Simulation summary

Compound & Space group & Case & Method & Remark & Result & experiment \\
\hline
1T-TiSe2 & P-3m1 & - & revPBE+D3 & - & isotropic shear modulus 37.9 GPa; isotropic Young's modulus 91.9 GPa; isotropic Poisson's ratio 0.212; elastic constant C11 125 GPa; elastic constant C12 26.2 GPa; elastic constant C13 24.0 GPa & C11 = 120 GPa, C12 = 42 GPa (trigonal, single crystal, inelastic neutron scattering) \\
TiAl3-type Pd$_{3}$Ta & - & - & optB88-vdW & - & energy of formation -0.48 eV/atom & formation enthalpy = -144.4 kJ/mol, or -0.3742 eV/atom (direct synthesis calorimetry at 1473 K) \\
CsSbSe$_{2}$ & P2$_{1}$/c, #14 & - & PBEsol & - & lattice constant a 7.586 Å; lattice constant b 10.084 Å; lattice constant c 7.422 Å; cell angle β 102.24 degrees & - \\
orthorhombic K$_{3}$SbS$_{4}$ & - & - & rev-vdW-DF2 & without LO-TO splitting & top optical phonon 356 cm-1 & highest zone-centre phonon = 390 cm⁻¹ (powder, Raman) \\
ThMn12-type Be$_{12}$Ti & - & - & PBE & - & isotropic shear modulus 134 GPa; isotropic Young's modulus 298 GPa; isotropic Poisson's ratio 0.108; elastic constant C11 353 GPa; elastic constant C12 -0.9 GPa; elastic constant C13 36.0 GPa & shear modulus = 127 GPa (ceramic, ultrasonic velocity), Young's modulus = 294.9 GPa (polycrystal, nanoindentation), Poisson's ratio = 0.099 (D2b) \\
2H-WSe$_{2}$ & - & at the r2SCAN+rVV10 geometry & r²SCAN0 & - & computed band gap 2.25 eV & band gap = 1.2 eV (2H, bulk, indirect) \\
GaMnFe$_{2}$ & Fm$\bar{3}$m, #225 & - & r²SCAN+D4 & - & spin moment of Fe 2.59 μB; spin moment of Mn 3.46 μB & - \\
MgZn2-type Ru$_{2}$Gd & - & - & optB88-vdW & - & lattice constant a 5.262 Å; lattice constant c 9.010 Å & a = 5.276, c = 8.904 Å (MgZn2 type (C14)) \\